DFT results

Compound, Symmetry, System, Theory, Calculated band gap [eV], observed
KLiSnS₂, "C2/m, No. 12", at a pressure of 3 GPa, MS2, 2.1, -
CdSiF₆, "R3̄, No. 148", in the HgSiF₆ lattice, HSE03, 7.1, -
Si2N2O, Cmc21, +1.6% biaxial strain in the (100) plane, HSE06 hybrid DFT, 6.4, -
ZnSc2ZrN4, I-4, -, GW (G0W0@HSE06), 3.9, -
Sr₄GeTeI₂, "P2/m, No. 10", -, AM05, 0.2, -
LT-ZrMo₂O₈, -, "under biaxial strain of +1.6% in the (001) plane, other dimensions fixed", r2SCAN meta-GGA, 3.7, -
GaTe, "R3m, No. 160", in the GaSe lattice, HSE06+D3(BJ), 0.6, "unstrained GaTe (monoclinic, C2/m): band gap = 1.8 eV (direct)"
FeGa₃, "P4₂/mnm, No. 136", in the OsGa₃ lattice, DFT-LDA, 0.5, -
TiTaInC, "P6̄m2, No. 187", -, r2SCAN+SOC, 0.0, -
Ti₂Pt₂GeSi, "R3m, No. 160", -, rSCAN, 1.1, -
Cs₂Mg₂Si₂O₇, "P3̄1m, No. 162", -, evGW@r2SCAN, 7.8, -
Ba₂LaAsO₆, "Fm3̄m, No. 225", -, DFT-LDA, 3.8, -
InGaAl2N4, C2/m, -, HSE06 hybrid DFT, 3.5, -
NaO₂Cl, "C2/c, No. 15", -, PBEsol+D3, 2.2, -
Cu2HgSnS4, I-42m, -0.75% biaxial strain in the (001) plane, r2SCANh, 0.6, "unstrained Cu2HgSnS4 (I-42m): band gap = 0.83 eV (powder, UV/Vis/NIR diffuse reflectance)"
CsLiCdTe₂, "I4̄m2, No. 119", -, HSE06 hybrid DFT, 2.4, -